compound	symmetry	system	method	remark	result	experiment
InGaN2	P3m1	+2% biaxial strain in the (10-10) plane	GW (G₀W₀@PBE)	-	calculated smallest direct gap 0.474 eV	In0.5Ga0.5N (alloy, wurtzite, P63mc): band gap 1.75 eV (film, 295 K, optical absorption)
Sr2HfPbO6	Fm-3m	-	r²SCAN	doubtful	electron effective mass 0.34 electron masses	-
Al2GaBNP3	Amm2	-	SevenNet-0 (machine-learned potential)	-	volume 15.9 Å³ per atom	-
Hf3CN2	P-3m1	-	PBEsol	-	density of states within about 0.2 eV of the Fermi level 0.258 states/eV per atom	-